Simulation summary

compound	symmetry	case	method	remark	result	experiment
AsC₂V₄Zn	P6̄m2	-0.75% uniaxial deformation along [112̄0]	r²SCAN	-	a-axis lattice constant 3.008 Å; lattice parameter c 12.09 Å; volumetric mass density 6.479 g/cm3; mean nearest-neighbour distance 2.171 Å; minimum distance from Zn to its nearest neighbors 2.735 Å; largest Zn–ligand distance in the first coordination shell 3.008 Å	-
CoRhRu₆Sc₈	Cmmm	-	r²SCAN	-	a-axis lattice constant 6.369 Å; b-axis lattice constant 12.75 Å; lattice parameter c 6.391 Å; volumetric mass density 7.216 g/cm3; mean nearest-neighbour distance 2.750 Å; minimum distance from Ru to its nearest neighbors 2.742 Å	-
BCo₆Hf₂	Fm3̄m	-	r²SCAN	-	a-axis lattice constant 7.476 Å; volumetric mass density 11.47 g/cm3; mean nearest-neighbour distance 2.104 Å	-
FeMn₂MoO₆	R3	-	r²SCAN	doubtful: the run may have ended in a false, metastable or unconverged electronic or spin state	a-axis lattice constant 5.083 Å; lattice parameter c 14.02 Å; volumetric mass density 5.679 g/cm3; mean nearest-neighbour distance 1.970 Å	a = 5.25, c = 13.835 Å (295 K)
Mg₂O₆Sn₃Zn	Pm	-	r2SCAN+rVV10	-	a-axis lattice constant 4.899 Å; b-axis lattice constant 3.453 Å; lattice parameter c 10.95 Å; volumetric mass density 5.074 g/cm3; mean nearest-neighbour distance 2.030 Å; conventional unit-cell parameter β 90.09 °	-
Al₂Pd	Fm3̄m	-	r²SCAN	-	a-axis lattice constant 5.902 Å; volumetric mass density 5.181 g/cm3; mean nearest-neighbour distance 2.556 Å; minimum distance from Pd to its nearest neighbors 2.556 Å; largest Pd–ligand distance in the first coordination shell 2.556 Å	-
AsHf₂Mg₂Sb	Cmcm	(001) in-plane biaxial strain of -0.5%	r²SCAN	-	a-axis lattice constant 5.961 Å; b-axis lattice constant 14.35 Å; lattice parameter c 5.999 Å; volumetric mass density 7.794 g/cm3; mean nearest-neighbour distance 2.807 Å; minimum distance from Mg to its nearest neighbors 2.761 Å	-
CO2-III	Cmce	at 2 GPa	HSE06+D3	-	a-axis lattice constant 5.229 Å; b-axis lattice constant 4.681 Å; lattice parameter c 6.316 Å; volumetric mass density 1.891 g/cm3; mean nearest-neighbour distance 1.161 Å; minimum distance from O to its nearest neighbors 1.161 Å	CO2 (solid, Pa-3) at ambient pressure: density 1564 kg/m³ (194.25 K, solid at equilibrium with its vapour)
Ge₂S₂SnTe	P3̄m1	-	r²SCAN	-	a-axis lattice constant 4.057 Å; lattice parameter c 9.882 Å; volumetric mass density 5.372 g/cm3; mean nearest-neighbour distance 2.817 Å	-
As₂Nb₃P₂Ta	C2	-	r²SCAN	-	a-axis lattice constant 4.798 Å; b-axis lattice constant 11.61 Å; lattice parameter c 4.798 Å; volumetric mass density 8.346 g/cm3; mean nearest-neighbour distance 2.557 Å; conventional unit-cell parameter β 90.54 °	-
AlB2-type TaB2	P6/mmm	-	r²SCAN	-	a-axis lattice constant 3.094 Å; lattice parameter c 3.308 Å; volumetric mass density 12.27 g/cm3; mean nearest-neighbour distance 2.002 Å	a = 3.098, c = 3.225 Å (C32 (AlB2 type)), density 12.5 g/cm³ (given as specific gravity)
Co₄Cu₅Ni	P2/m	-0.8% uniaxial deformation along [100]	r²SCAN	-	a-axis lattice constant 4.450 Å; b-axis lattice constant 2.449 Å; lattice parameter c 10.48 Å; volumetric mass density 9.098 g/cm3; mean nearest-neighbour distance 2.432 Å; minimum distance from Cu to its nearest neighbors 2.437 Å	-
CuO₆V₂	P1̄	(001) in-plane biaxial strain of -1.6%	HSE	-	a-axis lattice constant 3.539 Å; b-axis lattice constant 4.979 Å; lattice parameter c 6.858 Å; volumetric mass density 3.760 g/cm3; mean nearest-neighbour distance 1.715 Å; minimum distance from V to its nearest neighbors 1.627 Å	CuO6V2 (triclinic, P-1): a = 9.168, b = 3.543, c = 6.478 Å (crystal structure determination, on the paper's own axes)
C₁₀H₇N₃	P1̄	(010) in-plane biaxial strain of -1.2%	r2SCAN+D3(BJ)	-	a-axis lattice constant 6.563 Å; b-axis lattice constant 6.898 Å; lattice parameter c 9.259 Å; volumetric mass density 1.411 g/cm3; mean nearest-neighbour distance 1.149 Å; minimum distance from H to its nearest neighbors 1.013 Å	-
CsCl-type AlIr	-	-	r²SCAN	-	a-axis lattice constant 2.993 Å; volumetric mass density 13.58 g/cm3; mean nearest-neighbour distance 2.592 Å	a = 2.988 Å (B2, Ir-rich, nominal 49 at.% Al, ingot alloy, XRD), density 13.709 g/cm³ (X-ray)
Fe₃RuTi₄	I4/mmm	at 6 gigapascals	r²SCAN	-	a-axis lattice constant 4.171 Å; lattice parameter c 23.62 Å; volumetric mass density 7.437 g/cm3; mean nearest-neighbour distance 2.545 Å; minimum distance from Ru to its nearest neighbors 2.569 Å; largest Ru–ligand distance in the first coordination shell 2.571 Å	-